Computed values

PBEsol predicts that A15 wolfram (+0.5% [110] uniaxial strain) (remark: without LO-TO splitting) has a highest optical phonon frequency at Γ of 254 1/cm. PBEsol gives the Ag-In-Au compound AgIn2Au (space group No. 107) (remark: without LO-TO splitting) a highest optical phonon frequency at Γ of 166 1/cm. SevenNet-l3i5 (machine-learned potential) gives the V-Ga-Fe compound VGaFe2 (space group No. 123) (in the unit cell of VGaRu2) (remark: without LO-TO splitting) a highest optical phonon frequency at Γ of 216 1/cm. HSE06 predicts that the Nb-Pd compound Nb2Pd (space group No. 140) ((001) biaxial strain, ε = -1.6%) (remark: without LO-TO splitting) has a highest optical phonon frequency at Γ of 305 1/cm. MACE-MPA-0 (machine-learned potential) gives BaO3 (barium oxide) (space group No. 41) (at 5 gigapascals) (remark: doubtful: it relaxed to a cell whose proportions differ from the given one's by over 8%; without LO-TO splitting) a highest optical phonon frequency at Γ of 872 1/cm. r2SCAN gives TiTaNbIr (space group F-43m) (-0.5% biaxial strain in the (001) plane) (remark: without LO-TO splitting) a highest optical phonon frequency at Γ of 262 1/cm. HSE06+D3(BJ) gives TiSnPtS6 (titanium tin platinum sulfide) (space group No. 146) ((0001) biaxial strain, ε = -1.2%) (remark: without LO-TO splitting) a highest optical phonon frequency at Γ of 364 1/cm. PBEsol predicts that the Pd-Ag-Zn compound Pd2Ag2Zn (space group No. 139) (remark: without LO-TO splitting) has a highest optical phonon frequency at Γ of 223 1/cm. PBEsol predicts that alpha-trisilicon tetranitride (+6.75% shear deformation between [0001] and [11-20]) (remark: without LO-TO splitting) has a highest optical phonon frequency at Γ of 1017 1/cm. As measured, unstrained Si3N4 (P31c) has a highest zone-centre phonon of 1034 cm⁻¹ (powder, Raman spectroscopy at room temperature). PBEsol gives Au2Cu2SnSb (gold copper tin antimonide) (space group No. 107) (remark: without LO-TO splitting) a highest optical phonon frequency at Γ of 184 1/cm. r2SCAN predicts that YTlSe2 (space group P63/mmc) (-2% biaxial strain in the (0001) plane) (remark: without LO-TO splitting) has a highest optical phonon frequency at Γ of 240 1/cm. PBEsol predicts that FrCs2TaO4 (francium cesium tantalum oxide) (space group No. 121) (remark: without LO-TO splitting) has a highest optical phonon frequency at Γ of 817 1/cm. PBEsol gives Ba2AuIn3 (space group Cm) (+1.5% biaxial strain in the (001) plane) (remark: without LO-TO splitting) a highest optical phonon frequency at Γ of 132 1/cm. r2SCAN gives RhGaS (space group Pmn21) (+1% uniaxial strain along [010]) (remark: without LO-TO splitting) a highest optical phonon frequency at Γ of 396 1/cm. HSE06 predicts that the Sc-Ta-Al compound ScTa2Al4 (space group No. 139) (remark: without LO-TO splitting) has a highest optical phonon frequency at Γ of 422 1/cm. r2SCAN predicts that HgS2SeZn2 (space group No. 44) (remark: without LO-TO splitting) has a highest optical phonon frequency at Γ of 304 1/cm.